Simulation summary

Q: What does PET-OMat-S (machine-learned potential) give for monoclinic Cd2SnSeS3 (Cm)?
A: The volume is 28.6 Å³/atom.

Q: What does HSE06+D3 give for ε-InSe (P-6m2)?
A: The computed band gap is 1.22 eV.
Experimentally, it has a band gap of 1.31 eV (4 K, near-band-edge photoluminescence peak).